First-principles data

crystal	space group	system	functional	remark	result	experiment
Dy4Hg	R-3m	-	r2SCAN	-	shear modulus 21 GPa; Young's modulus 53 GPa	-
Mg₂InSbN₄	Pmn2₁	Fe substitutional on Mg	the study of a defect in HSE06 (with r²SCAN's lattice and size correction)	-	defect's donor level by HSE06, below the conduction-band bottom 0.32 eV; defect's deepest level by HSE06, from the nearer band edge 0.32 eV	-
PbSb2O6-type strontium metaantimonate	-	-	r2SCAN	-	elongation of the equilibrium shape 1; flatness of the equilibrium shape 1.31; share of the equilibrium shape on its main form of face 87 %; mean surface energy of the equilibrium shape 0.99 J/m²; formation energy of a 5 nm particle -1.961 eV per atom; sphericity of the equilibrium shape 0.90	-
magnesium nickel oxide MgNi₂O₃	Immm	-	r²SCAN+U	-	density 5.72 g/cm³; energy above competing phases 3 meV/atom	-
Ca2InN	Cmcm	-	PBEsol	-	shear modulus 33 GPa; Young's modulus 81 GPa	-
C3A (Ca₃Al₂O₆)	I4/mmm	ion: H, by: interstitial, directions: 1	r²SCAN (on a learned potential's structures, which DFT didn't relax again where its forces were small, with any size correction from that potential's own relaxations)	-	migration barrier for interstitial H along the easiest path 0.327 eV	-
zirconium zinc nitride Zr₃ZnN	Cmcm	(130) slab	r2SCAN	-	adsorption energy of H by r2SCAN -1.26 eV	-
Y-Mg-Co-Ni compound YMgCo₂Ni₂	Imm2	-	r2SCAN	-	bulk modulus 122 GPa	-
zircon-type gadolinium chromate(V)	-	-	r2SCAN	-	volume 13.6 Å³ per atom	volume 13.66 Å³/atom (diffraction)
Li-Cu-Zn compound LiCu₆Zn₃	P2₁/m	(101) slab	BEEF-vdW, on RPBE's structures	relaxed again to a volume 9% larger than its try's	adsorption energy of S by BEEF-vdW -1.68 eV	-
V6MnGa	R-3m	(01-12) surface	r2SCAN	-	work function 3.75 eV	-
In8As7P	F-43m	-	r²SCAN+rVV10	-	formation energy -0.36 eV per atom	-
In2TeS4	I4/m	neutral S vacancy, S-rich	r2SCAN	-	formation energy 1.54 eV	-
dizinc titanate (Zn₂TiO₄)	P4₃22	-	r2SCAN	-	mean linear thermal expansion at 300 K in the full quasi-harmonic approximation by r2SCAN 8.9 10⁻⁶/K; share of the positive part of the expansion at 300 K that modes with a negative Grüneisen parameter cancel, by r2SCAN 0.00 %	Zn2TiO4 (alloy, Fd-3m): linear thermal expansion coefficient 11.7 10⁻⁶/K (293 to 1298 K, high-temperature powder XRD)
ζ-Nb₄C₃	-	(0001) slab	r2SCAN	-	surface energy 2.34 J/m²	-
majindeite (Mg₂Mo₃O₈)	-	-	r2SCAN	-	density 5.42 g/cm³; energy above competing phases -57 meV/atom; cohesive energy 5.74 eV/atom	-